Calculated properties

formula, space group, experimental value, theory, shear modulus [GPa], modulus of elasticity [GPa]
monoclinic ScNi3Si2, C2/m, -, DFT (r2SCAN), 79, 204
monoclinic LaPO4, -, "shear modulus 58 GPa (polycrystal), Young's modulus 133 GPa (polycrystal)", DFT (r2SCAN), 54, 139